Crystal & Space group & Case & Theory & Result & expt. \\
\hline
Ni₅F₁₂ & C2/m & - & r²SCAN+U & volume 11.2 Å³ per atom & - \\
MoLaF₇ & Pmmn & - & r²SCAN+rVV10 & shear modulus 27.7 GPa; Young's modulus 68.3 GPa & - \\
NiCo₂B & Pnma & - & r2SCAN & volume 9.3 Å³ per atom & - \\
AgTmTe₂ & P3m1 & - & PBEsol & energy to lift an f electron into the empty bands, in the Hubbard-I limit 6.2 eV & - \\
CoNaIO₆ & P312 & - & r²SCAN+U & energy of formation -0.90 eV per atom & - \\
PbAgI₃ & R3̄ & - & r²SCAN+rVV10 & shear modulus 5 GPa; Young's modulus 15 GPa & - \\
titanium trisulfide & P2₁/m & species: BaCu2S2 KCuS, start: crystal & r²SCAN+rVV10 & energy given off on taking up solid BaCu2S2 0.7 eV per formula unit of BaCu₂S₂; mass that the first step takes up as BaCu2S2 228.1 % & - \\
ZrNaRbF₆ & Immm & - & r2SCAN & density 3.45 g/cm³; energy above competing phases 22 meV/atom; cohesive energy 5.06 eV/atom & - \\
Al2TeS2 & I41md & - & a learned potential, harmonic, on a structure that the potential relaxed and DFT didn't & lowest optical phonon at Γ (negative if imaginary) by a learned potential 60 cm⁻¹; highest phonon at Γ without the LO shift by a learned potential 491 cm⁻¹; lowest phonon among the waves that double the cell (negative if imaginary) by a learned potential 41 cm⁻¹; most imaginary phonon (negative, or 0 if there is none) by a learned potential 0 cm⁻¹; top of the phonon spectrum by a learned potential 512 cm⁻¹; mean phonon frequency by a learned potential 255 cm⁻¹ & - \\
sodium tetrafluoroaurate & P4/mcc & - & r2SCAN & volume 14.4 Å³ per atom & NaAuF4 (I4/mcm): volume = 13.90 Å³/atom (diffraction) \\
RuC₃O₃Cl₂ & C2/m & - & r²SCAN+rVV10 & net moment 0.00 μB per atom & - \\
Ag₃RbS₂ & P3̄m1 & - & r2SCAN & energy of formation -0.50 eV per atom & - \\
KRuRhSb2 & P4/nmm & - & r2SCAN & net moment 0.00 μB per atom & - \\
MnLiF₃ & Pnna & - & PBE & volume 11.9 Å³ per atom & - \\
TiV2O3 & P4/mmm & - & r2SCAN & volume 10.4 Å³ per atom & - \\
Ir₃Lu & Pm3̄m & - & PBE & shear modulus 103.5 GPa; Young's modulus 269 GPa & - \\
barium metatantalate & P4/mmm & - & PET-OMAD, quasi-harmonic to first order (on a structure that the potential relaxed and DFT didn't) & mean linear thermal expansion at 300 K by a learned potential 5.5 10⁻⁶/K; mean linear thermal expansion from 300 to 1000 K by a learned potential 6.5 10⁻⁶/K; mean Grüneisen parameter at 300 K by a learned potential 1.37; thermal expansion along a at 300 K by a learned potential 2.0 10⁻⁶/K; thermal expansion along b at 300 K by a learned potential 2.0 10⁻⁶/K; thermal expansion along c at 300 K by a learned potential 12.3 10⁻⁶/K & - \\
L21 InAu₂Tm & - & - & PBE & shear modulus 22.1 GPa; Young's modulus 61 GPa & - \\
Ba2Be3O5 & P321 & - & r2SCAN & volume 13.7 Å³ per atom & - \\
Mo2CrB2H & P4/mbm & - & r2SCAN & energy of formation -0.27 eV per atom & - \\
RbCuCl3 & Pbcn & - & a test of r²SCAN's magnetic order (no splitting calculated) & mean altermagnetic splitting in HSE06 0.000 eV & - \\
HfMoO4(TeO3) & P3m1 & - & r2SCAN & net moment 0.00 μB per atom & - \\
AlGaCs₂H₆ & C2/m & - & HSE06 & calculated least direct gap 1.47 eV & - \\
Mn₄OF₆ & P4₂/nmc & - & r2SCAN & calculated band gap 2.53 eV & - \\